Computed values

Li5CrFe4O10 in R-3m by PBE+U → net spin moment 0.15 μB/atom
Nb₄W₂C₃ in C2/m by r²SCAN → density 10.60 g cm⁻³, ⟨dNN⟩ 2.158 Å, cell length a 16.17 Å, b-axis lattice constant 3.100 Å, cell parameter along the c axis 4.846 Å, β angle of the conventional unit cell 90.16 deg
ordered Si₀.₅Ge₂.₅N₄ in Pm by HSE03 → theoretical band gap Eg 3.79 eV
Ta6AlSiC4 in P-6m2 by PET-OMat-S (machine-learned potential) → E_form -0.59 eV per atom
10H-silicon carbide in P3m1, +3.6% biaxial strain in the (0001) plane by GFN1-xTB (tight binding) → atomic volume 12.0 A^3/atom; vs measured: unstrained SiC (P3m1): volume = 10.34 Å³/atom (diffraction)
ordered Mo₀.₅W₀.₅ in Pm3̄m, on the lattice of NbW by PBE → ν_VRH 0.282, longitudinal wave velocity of the polycrystalline aggregate 5.152 km/s, vt (polycrystal) 2.840 km/s, Debye temperature (elastic) 366.5 K
hcp Cu in P63/mmc, +2.25% biaxial strain in the (10-10) plane by SevenNet-l3i5 (machine-learned potential) → atomic volume 12.0 A^3/atom; vs measured: unstrained Cu (Fm-3m): volume = 11.58 Å³/atom (diffraction)
Nb₄P₂O in P6̄m2, at 8 GPa by optB88-vdW → atomic volume 15.4 A^3/atom
PbGeSi₂O₈ in P3 by MACE-MPA-0 (machine-learned potential) → atomic volume 18.8 A^3/atom
CaSn₂ZnO₄ in I4mm, -1% biaxial strain in the (001) plane by PBE+D3(BJ) → (001) out-of-plane strain 1.355 %
Ba₂RuMnBi₄ in I4̄m2, +1% biaxial strain in the (001) plane by MACE-MPA-0 (machine-learned potential) → E_strained − E_unstrained 0.803 meV/atom, ⟨σ∥⟩ (tension positive) 0.398 GPa
ZrGe₂O₆ in C222 by r²SCAN → theoretical smallest direct gap 4.806 eV
SiO₂ (silica) in Fddd by PBEsol → longest Si–X distance (X = first-shell neighbor) 1.627 Å
HfSnSe2Te2 in Pm, +2.4% biaxial strain in the (100) plane by rVV10 → theoretical band gap Eg 0.00 eV
PbCd3Se4 in R3m by PBE → average electron effective mass 0.22 m_e
Al3AsSb2 in P3m1, +1.5% uniaxial strain along [11-20] by LDA (remark: doubtful: the gap is so narrow that the bands may be crossed or inverted) → theoretical smallest direct gap 0.035 eV
GaCl₂ (gallium dichloride) in Pnna, -1.5% biaxial strain in the (001) plane by PBEsol → theoretical band gap Eg 3.30 eV
Ba2In2O5 in Ima2 by HSE06@PBE → theoretical band gap Eg 2.28 eV; vs measured: optical gap = 2.94 eV (at an unstated temperature, by diffuse reflectance spectroscopy, on a polycrystal)
SnSiTe, two-dimensional (2D) nanosheet by r²SCAN (remark: doubtful) → vacuum work function 4.98 eV
ScInN2 in C2/m, +1% biaxial strain in the (001) plane by PBEsol → longest In–X distance (X = first-shell neighbor) 2.349 Å, (001) out-of-plane strain -0.605 %
ZnTe in F-43m by PBE → atomic volume 29.5 A^3/atom; vs measured: volume = 28.22 Å³/atom (diffraction)
La₂YLuO₆ in Pm by LDA → atomic volume 13.9 A^3/atom
Zn₆SSe₅ in Cm by Stillinger-Weber (force field) → bulk modulus B 70 GPa
ordered ZrBr₂.₅Cl₁.₅ in P1, +2.4% biaxial strain in the (010) plane, other dimensions held by PBE+D3(BJ) (remark: doubtful) → directionally averaged hole effective mass (harmonic mean) 1.888 m_e